Q: What does HSEsol give for Sc$_{2}$O$_{2}$Se in I4/mmm, no. 139?
A: The theoretical E$_{gap}$ is 1.91 eV.

Q: What does DFT (LDA) give for Al6PAs3Sb2 in P3m1?
A: The theoretical E$_{gap}$ is 0.32 eV.

In the lab, unstrained Li (bcc, Im-3m) shows a band gap of 0 eV (a metal, no gap).
Task: estimate the PW91 result for fcc Li (biaxially strained by +3% in the (111) plane, cell otherwise fixed).
Answer: theoretical E$_{gap}$ 0.00 eV

Task: estimate the WC result for Hf$_{4}$PtSi$_{3}$ in Pm, no. 6.
Answer: theoretical E$_{gap}$ 0.00 eV

Task: estimate the LAK result for La$_{2}$TaNbO$_{8}$ in C2, no. 5.
Answer: theoretical E$_{gap}$ 4.33 eV

Task: estimate the DFT-r2SCAN result for Al2Ge4O11 in P-1 (+0.5% uniaxial strain along [010]).
Answer: theoretical E$_{gap}$ 2.98 eV

Q: What does optB88-vdW give for MgCd$_{2}$Zn$_{2}$Te$_{5}$ in R3m, no. 160?
A: The theoretical E$_{gap}$ is 0.66 eV.

Q: What does r2SCANh give for InBN$_{2}$ in P3m1, no. 156?
A: The theoretical E$_{gap}$ is 1.86 eV.

Experimentally, TlGaSe2 (monoclinic, C2/c) has a band gap of 1.95 eV (indirect).
Q: What does HSE06@PBE give for TlGaSe$_{2}$ in I222, no. 23?
A: The theoretical E$_{gap}$ is 0.83 eV.

Q: What does DFT (LDA) give for CoFe$_{3}$ in P4/mmm, no. 123 (biaxially strained by +1.5% in the (001) plane, cell otherwise fixed)?
A: The theoretical E$_{gap}$ is 0.00 eV.

Task: estimate the GLLB-SC result for InAlSb2 in F-43m.
Answer: theoretical E$_{gap}$ 1.12 eV

In the lab, unstrained Se (P3121) shows a band gap of 1.8 eV (298 K).
Task: estimate the PBE+D3(BJ) result for Se in P3$_{1}$21, no. 152 (under biaxial strain of +3% in the (0001) plane).
Answer: theoretical E$_{gap}$ 0.72 eV

As measured, ZnSe (zincblende, F-43m) has a band gap of 2.67 eV.
Task: estimate the HSE06+D3(BJ)-ATM result for ZnSe in P6$_{3}$mc, no. 186.
Answer: theoretical E$_{gap}$ 2.28 eV

Task: estimate the DFT (LDA) result for ZrTiN in Cmmm (-1% uniaxial strain along [010]).
Answer: theoretical E$_{gap}$ 0.00 eV

When AgGaS2 (I-42d) is measured, the band gap is 2.7 eV (77 K, photoluminescence excitation).
Task: estimate the HSE06@PBE result for chalcopyrite AgGaS2 in I-42d (started as Cc).
Answer: theoretical E$_{gap}$ 2.03 eV

Task: estimate the HSE06@PBE result for InAlPSb in Pmm2, no. 25.
Answer: theoretical E$_{gap}$ 0.84 eV

Task: estimate the HSE06@PBE result for W4S5Se3 in P3m1.
Answer: theoretical E$_{gap}$ 1.10 eV

Task: estimate the DFT (LDA) result for Pb2TiSnO6 in Pmm2 (+1.5% biaxial strain in the (001) plane, other dimensions held).
Answer: theoretical E$_{gap}$ 1.74 eV

Task: estimate the DFT-PBEsol result for Th$_{2}$CoAu$_{3}$ in P-6m2, no. 187.
Answer: theoretical E$_{gap}$ 0.00 eV

Q: What does HSE06@PBE give for ordered PbS$_{0.125}$Se$_{0.875}$ in Amm2, no. 38?
A: The theoretical E$_{gap}$ is 0.69 eV.

Q: What does DFT-PBE give for Li$_{2}$TaNbO$_{6}$ in R-3, no. 148 (-1.5% [11-20] uniaxial strain)?
A: The theoretical E$_{gap}$ is 2.80 eV.

Task: estimate the GFN1-xTB (tight binding) result for 3R-MoS$_{2}$ in R3m, no. 160 (remark: doubtful: it relaxed to a cell whose proportions differ from the given one's by over 8%).
Answer: theoretical E$_{gap}$ 1.05 eV

In experiments on unstrained AlN (wurtzite, P63mc), the band gap is 6.2 eV (298 K).
Task: estimate the SCAN result for w-AlN (at the lattice parameters of GaN).
Answer: theoretical E$_{gap}$ 3.93 eV

Measurements on MgZn2O3 (alloy, P63mc) find a band gap of 3.99 eV (film, optical transmission).
Task: estimate the HSE06@PBE result for MgZn$_{2}$O$_{3}$ in Imm2, no. 44 (pressure: 15 GPa).
Answer: theoretical E$_{gap}$ 3.57 eV

Task: estimate the PBEsol+D3(BJ) result for Sn$_{2}$SbI in P3m1, no. 156.
Answer: theoretical E$_{gap}$ 0.00 eV

Task: estimate the SCAN result for GaAlAsSb in R3m (+2% biaxial strain in the (0001) plane).
Answer: theoretical E$_{gap}$ 0.00 eV

Q: What does HSE06+D3(BJ) give for a 2D sheet of GeAsSe (in-plane strain: +3%, biaxial)?
A: The theoretical E$_{gap}$ is 2.50 eV.

Q: What does RPBE give for KLaTi$_{2}$O$_{6}$ in Amm2, no. 38 (under biaxial strain of +0.5% in the (001) plane)?
A: The theoretical E$_{gap}$ is 2.33 eV.

Task: estimate the DFT-PBE result for a 2D sheet of LiBr.
Answer: theoretical E$_{gap}$ 5.42 eV

Q: What does SCAN give for a sheet of SnPtSe4?
A: The theoretical E$_{gap}$ is 1.16 eV.

Task: estimate the rev-vdW-DF2 result for alpha-Hg$_{2}$MoO$_{4}$ (+2.4% [001] uniaxial strain).
Answer: theoretical E$_{gap}$ 1.56 eV

Q: What does DFT-HSE06 give for Sr$_{2}$TiSnO$_{6}$ in I4/m, no. 87 (+3% [001] uniaxial strain)?
A: The theoretical E$_{gap}$ is 4.26 eV.